Simulation summary

According to r2SCAN, AlTaO4 (P-421m) (remark: without LO-TO splitting) has a maximum zone-center phonon frequency (no LO-TO splitting) of 889 cm⁻¹.
At the r2SCAN+rVV10 level, ScHgRbSe3 (Cmcm) (remark: without LO-TO splitting) shows a maximum zone-center phonon frequency (no LO-TO splitting) of 247 cm⁻¹.
According to r2SCAN, ZrFeS (F-43m) (remark: without LO-TO splitting) has a maximum zone-center phonon frequency (no LO-TO splitting) of 278 cm⁻¹.
According to r2SCAN, ε-VO(PO4) (Cc) (remark: without LO-TO splitting) has a maximum zone-center phonon frequency (no LO-TO splitting) of 1160 cm⁻¹.
At the r2SCAN+rVV10 level, PdNaCsP2 (C2/m) (remark: without LO-TO splitting) shows a maximum zone-center phonon frequency (no LO-TO splitting) of 527 cm⁻¹.
According to r2SCAN, MoVNaO6 (P-1) (remark: without LO-TO splitting) has a maximum zone-center phonon frequency (no LO-TO splitting) of 1003 cm⁻¹.
According to r2SCAN, 6H-BaGeO3 (P63/mmc) (remark: without LO-TO splitting) has a maximum zone-center phonon frequency (no LO-TO splitting) of 713 cm⁻¹.
At the r2SCAN level, KI (P63/mmc) (remark: without LO-TO splitting) shows a maximum zone-center phonon frequency (no LO-TO splitting) of 112 cm⁻¹. In experiments on KI (Fm-3m), the highest zone-centre phonon is 101 cm⁻¹ (film, far-infrared transmission).
According to r2SCAN+rVV10, SnCu2PbTe3 (Pnma) (remark: without LO-TO splitting) has a maximum zone-center phonon frequency (no LO-TO splitting) of 231 cm⁻¹.
At the r2SCAN+rVV10 level, BaHgS2 (Pmc21) (remark: without LO-TO splitting) shows a maximum zone-center phonon frequency (no LO-TO splitting) of 355 cm⁻¹.
According to r2SCAN, scheelite LuLF (remark: without LO-TO splitting) has a maximum zone-center phonon frequency (no LO-TO splitting) of 488 cm⁻¹.
According to r2SCAN, LN-type zinc metatitanate (remark: without LO-TO splitting) has a maximum zone-center phonon frequency (no LO-TO splitting) of 783 cm⁻¹.
According to r2SCAN+rVV10, dipotassium trisulfide (Cmc2_1) (remark: without LO-TO splitting) has a maximum zone-center phonon frequency (no LO-TO splitting) of 462 cm⁻¹.
According to r2SCAN+rVV10, BiTlCl4 (P2/c) (remark: without LO-TO splitting) has a maximum zone-center phonon frequency (no LO-TO splitting) of 275 cm⁻¹.
According to r2SCAN+rVV10, sodium fluoride (P4_2/m) (remark: without LO-TO splitting) has a maximum zone-center phonon frequency (no LO-TO splitting) of 404 cm⁻¹. Measurements on NaF (Fm-3m) find a highest zone-centre phonon of 250.5 cm⁻¹.
At the r2SCAN+rVV10 level, NaGeAsTe3 (P3m1) (remark: without LO-TO splitting) shows a maximum zone-center phonon frequency (no LO-TO splitting) of 194 cm⁻¹.